{"compound": "LaAg(IO3)4", "space_group": "Cc", "method": "DFT-HSE06", "calculated smallest direct gap [eV]": 3.99, "calculated band gap including spin-orbit coupling [eV]": 3.86}
{"compound": "CaTi4(PO4)6", "space_group": "R-3", "method": "DFT-HSE06", "calculated smallest direct gap [eV]": 4.64, "mass per unit volume [g/cm³]": 2.94, "energy relative to the most stable decomposition products [meV atom⁻¹]": -26}
{"compound": "MgBe4Te5", "space_group": "I-4m2", "method": "DFT-HSE06", "calculated smallest direct gap [eV]": 2.75, "calculated band gap including spin-orbit coupling [eV]": 2.38}
{"compound": "AgZnInTe3", "space_group": "Cm", "method": "DFT-HSE06", "calculated smallest direct gap [eV]": 1.01, "calculated band gap including spin-orbit coupling [eV]": 0.85}
{"compound": "CClF3", "space_group": "Cmc2_1", "method": "DFT-HSE06", "calculated smallest direct gap [eV]": 8.40}
{"compound": "CaHg2ZnTe4", "space_group": "I-4", "method": "DFT-HSE06", "calculated smallest direct gap [eV]": 1.37}
{"compound": "ErAlGeO5", "space_group": "Pbam", "method": "DFT-HSE06", "remark": "4f levels left out", "calculated smallest direct gap [eV]": 5.85}
{"compound": "Pb2Ti3O8", "space_group": "C2/m", "method": "DFT-HSE06", "calculated smallest direct gap [eV]": 3.34, "mass per unit volume [g/cm³]": 6.18, "energy relative to the most stable decomposition products [meV atom⁻¹]": 13}
{"compound": "Ba3SrTa2O9", "space_group": "P-3m1", "method": "DFT-HSE06", "calculated smallest direct gap [eV]": 5.12, "mass per unit volume [g/cm³]": 7.15, "energy relative to the most stable decomposition products [meV atom⁻¹]": 14}
{"compound": "C-type Lu2O3", "method": "DFT-HSE06", "calculated smallest direct gap [eV]": 5.39, "observed": "band gap = 5.5 eV"}
{"compound": "LiFeGeO4", "space_group": "R3", "method": "DFT-HSE06", "calculated smallest direct gap [eV]": 4.60, "mass per unit volume [g/cm³]": 3.68, "energy relative to the most stable decomposition products [meV atom⁻¹]": -10}
{"compound": "Nd2GeO5", "space_group": "P2_1/c", "method": "DFT-HSE06", "remark": "4f levels left out", "calculated smallest direct gap [eV]": 5.69}
{"compound": "B6As", "space_group": "R-3m", "method": "DFT-HSE06", "calculated smallest direct gap [eV]": 3.58, "calculated band gap including spin-orbit coupling [eV]": 3.40, "observed": "band gap = 3.47 eV (0 K, photoluminescence at 8-294 K); B6As (R-3m): smallest direct gap = 3.46 eV (film, room-temperature spectroscopic ellipsometry)"}
{"compound": "double perovskite Sr2AlTaO6", "method": "DFT-HSE06", "calculated smallest direct gap [eV]": 5.24}
{"compound": "kesterite-type Cu2MgSnS4", "method": "DFT-HSE06", "calculated smallest direct gap [eV]": 1.51, "calculated band gap including spin-orbit coupling [eV]": 1.51, "observed": "Cu2MgSnS4 (I-4): band gap = 1.55 eV (film, optical absorption)"}
{"compound": "Ag3MnF7", "space_group": "Cm", "method": "DFT-HSE06", "calculated smallest direct gap [eV]": 2.49, "calculated band gap including spin-orbit coupling [eV]": 2.40}
{"compound": "MgGa2SnN4", "space_group": "I-42m", "method": "DFT-HSE06", "calculated smallest direct gap [eV]": 2.44, "calculated band gap including spin-orbit coupling [eV]": 2.43}
{"compound": "Ca2Ge3O8", "space_group": "C2/m", "method": "DFT-HSE06", "calculated smallest direct gap [eV]": 5.35, "calculated band gap including spin-orbit coupling [eV]": 5.03}
{"compound": "MgZn2As2", "space_group": "P-3m1", "method": "DFT-HSE06", "calculated smallest direct gap [eV]": 1.60, "calculated band gap including spin-orbit coupling [eV]": 0.59}
{"compound": "LaTmCu2W4O16", "space_group": "P1", "method": "DFT-HSE06", "remark": "4f levels left out", "calculated smallest direct gap [eV]": 2.77, "calculated band gap including spin-orbit coupling [eV]": 2.67}
{"compound": "LiCrGeO4", "space_group": "P4_322", "method": "r²SCAN+U+rVV10", "calculated smallest direct gap [eV]": 3.87, "calculated band gap including spin-orbit coupling [eV]": 3.77}
{"compound": "Ag2HgSnTe2Se2", "space_group": "C2", "method": "r²SCAN+rVV10", "calculated smallest direct gap [eV]": 0.07}
{"compound": "Ag3AsSe4", "space_group": "Pmn2_1", "method": "DFT-HSE06", "calculated smallest direct gap [eV]": 0.97, "calculated band gap including spin-orbit coupling [eV]": 0.92}
{"compound": "fairfieldite (Ca2Mn(PO4)2·2H2O)", "method": "r²SCAN+U+rVV10", "calculated smallest direct gap [eV]": 4.68}
{"compound": "Na3Mg2SbO6", "space_group": "C2/m", "method": "DFT-HSE06", "calculated smallest direct gap [eV]": 5.34, "mass per unit volume [g/cm³]": 4.22, "energy relative to the most stable decomposition products [meV atom⁻¹]": -36}
{"compound": "Tl2BaSnTe4", "space_group": "I-42m", "method": "DFT-HSE06", "calculated smallest direct gap [eV]": 1.00, "calculated band gap including spin-orbit coupling [eV]": 0.70}
{"compound": "CaH2P2O7", "space_group": "C2/c", "method": "DFT-HSE06", "calculated smallest direct gap [eV]": 7.72}
{"compound": "TlIn5S6", "space_group": "P2_1/m", "method": "DFT-HSE06", "calculated smallest direct gap [eV]": 1.83}
{"compound": "CdGa4As4S", "space_group": "I-4", "method": "DFT-HSE06", "calculated smallest direct gap [eV]": 1.22, "calculated band gap including spin-orbit coupling [eV]": 1.13}
{"compound": "Li2CoO2", "space_group": "P-3m1", "method": "DFT-HSE06", "calculated smallest direct gap [eV]": 4.51}
{"compound": "1T-PtS2", "method": "DFT-HSE06", "calculated smallest direct gap [eV]": 1.61, "calculated band gap including spin-orbit coupling [eV]": 1.30, "observed": "band gap = 0.95 eV"}
{"compound": "MoI2", "space_group": "Cmce", "method": "DFT-HSE06", "calculated smallest direct gap [eV]": 2.54}